Computed values

| Crystal | Symmetry | expt. | Functional | Cell volume per atom [Å3/atom] |
|---|---|---|---|---|
| CoBe3O | P-4m2 | - | PBEsol | 7.8 |
| MoSnO5 | No. 2 | - | r²SCAN+rVV10 | 12.1 |
| FeCu3O6 | No. 206 | - | r²SCAN+U | 10.1 |
| VCuF3 | No. 99 | - | r²SCAN+U | 14.0 |
| Cu2Bi2Se5 | No. 194 | - | r²SCAN+rVV10 | 24.6 |
| In2NiSb3 | No. 36 | - | r²SCAN+rVV10 | 29.3 |
| CoNiSeS3 | No. 4 | - | r2SCAN | 15.4 |
| 3R-AgNiO2 | R-3m | volume 11.45 Å³/atom (diffraction) | r2SCAN | 11.3 |
| TiFe3O5F3 | No. 6 | - | r²SCAN+U | 10.8 |
| TiZr2N | No. 71 | - | r2SCAN | 16.9 |
| Mn3SiSe5 | P21 | - | r²SCAN+rVV10 | 22.5 |
| Eu2CsF7 | No. 12 | - | r²SCAN+rVV10 | 18.3 |
| Co2TiIn | P4/mmm | - | r2SCAN | 14.2 |
| VMnCuSe4 | No. 23 | - | r²SCAN+rVV10 | 24.4 |
| Co2LaAs3 | No. 57 | - | r²SCAN+rVV10 | 17.1 |
| Cr3C2 | Cmcm | Cr3C2 (Pnma): volume 8.98 Å³/atom (diffraction) | r2SCAN | 9.2 |
| Mg3Be13N11 | P63/mmc | - | PBEsol | 7.3 |
| RuO3 | Ama2 | - | r2SCAN | 14.9 |
| LaCu3O6 | R3m | - | r2SCAN | 13.0 |
| ZrSr3O5 | No. 4 | - | r2SCAN | 16.5 |
| Ta3FeN6 | No. 206 | - | r²SCAN+rVV10 | 11.3 |
| In2Ta2O5 | C2/m | - | r2SCAN | 19.9 |
| Ga2O2(SeO3) | C2/m | - | r²SCAN+rVV10 | 12.1 |
| bismuth zinc titanate | No. 8 | - | r²SCAN+D4 | 13.7 |